Simulation summary

SnBiF in P3m1
functional: PBE+D3(BJ)
mean atomic volume: 22 A^3/atom

RuAl2 in I4/mmm, at 20 GPa
functional: DFT-PBEsol
mean atomic volume: 13 A^3/atom

VMoS2Se2 in P3m1, +3% biaxial strain in the (0001) plane
functional: PBE+D3(BJ)
mean atomic volume: 19 A^3/atom

fergusonite YNbO4 in C2/c
functional: DFT-PBEsol
mean atomic volume: 12 A^3/atom
experiment: volume 12.22 Å³/atom (diffraction)

AlGaAs2 in P2/m
functional: GFN1-xTB (tight binding)
mean atomic volume: 24 A^3/atom

Zr2SrBaO6 in P4/mmm
functional: DFT-PBEsol
mean atomic volume: 14 A^3/atom

phenacite-type germanium nitride, +2% biaxial strain in the (0001) plane
functional: PET-OMAD-S (machine-learned potential)
mean atomic volume: 13 A^3/atom

FeZnSe2 in P-4m2, +1% uniaxial strain along [001]
functional: rev-vdW-DF2
mean atomic volume: 21 A^3/atom

AlGa3P2As2 in Cm
functional: GFN1-xTB (tight binding)
mean atomic volume: 23 A^3/atom

CdMgPI in P3m1, +1% biaxial strain in the (0001) plane
functional: PBEsol+D3(BJ)
mean atomic volume: 29 A^3/atom

Ti2ZrHfSe8 in Pmm2, +1% biaxial strain in the (001) plane
functional: GFN1-xTB (tight binding)
mean atomic volume: 24 A^3/atom

TiO2 (titanium dioxide) in P3_121
functional: PET-MAD-S 1.6+D3(BJ) (machine-learned potential)
mean atomic volume: 20 A^3/atom
experiment: TiO2 (P42/mnm): volume 10.41 Å³/atom (diffraction)

BaPbTi2O6 in P4/mmm
functional: DFT (r2SCAN)
mean atomic volume: 13 A^3/atom

SnGa2O4 in Ama2
functional: GFN1-xTB (tight binding)
remark: doubtful: it relaxed to a cell whose proportions differ from the given one's by over 8%
mean atomic volume: 13 A^3/atom

fcc silver
functional: PBE+D2
mean atomic volume: 18 A^3/atom
experiment: volume 16.87 Å³/atom (diffraction)

Cr5W3 in Cmm2
functional: DFT-PBEsol
mean atomic volume: 13 A^3/atom

Rb2GeS3 in C2/m, +3% biaxial strain in the (001) plane
functional: DFT-PBEsol
mean atomic volume: 31 A^3/atom
experiment: unstrained Rb2GeS3 (C2/m): volume 30.40 Å³/atom (296 K, diffraction)

BiSbSeTe2 in C2/m
functional: PET-MAD-S 1.6+D3(BJ) (machine-learned potential)
mean atomic volume: 32 A^3/atom

AlB2N3 in Cmc2_1, -1.6% biaxial strain in the (010) plane
functional: DFT-PBE
mean atomic volume: 7 A^3/atom

SnSi11 in R3, +4.5% biaxial strain in the (0001) plane
functional: SevenNet-l3i5 (machine-learned potential)
mean atomic volume: 23 A^3/atom

FeCoB2 in P21/m
functional: DFT-PBEsol
mean atomic volume: 8 A^3/atom

H2HgSnO4 in Pmc2_1, +1% biaxial strain in the (001) plane
functional: SevenNet-0 (machine-learned potential)
mean atomic volume: 12 A^3/atom

VTaO5 in I4mm
functional: AM05
mean atomic volume: 17 A^3/atom
experiment: VTaO5 (Pnma): volume 16.19 Å³/atom (diffraction)

HgZn3Se4 in Pm
functional: PBE+D3(BJ)
mean atomic volume: 24 A^3/atom